ordered Ga0.625Al0.375Se (P3m1, No. 156), +2% (0001) biaxial strain; PBE+D3(BJ); hole effective mass m_h* harmonically averaged over directions 0.245 m_e; strain energy E_s 6.153 meV per atom; average in-plane normal stress (+ tensile, − compressive) 2.081 GPa
titanium diselenide (P-3m1, No. 164), lattice fixed to that of SnSe2; DFT-PBEsol (remark: doubtful); density of states within about 0.2 eV of the Fermi energy 0.306 states/eV per atom
Ruddlesden-Popper Sr2HfO4; DFT-PBE; computed smallest valence-to-conduction band gap at the same k-point 3.832 eV
cubic perovskite caesium cadmium bromide (Pm-3m, No. 221); PET-OMat-S (machine-learned potential); mean atomic volume 35.5 Å³/atom; vs expt.: volume = 30.28 Å³/atom (diffraction)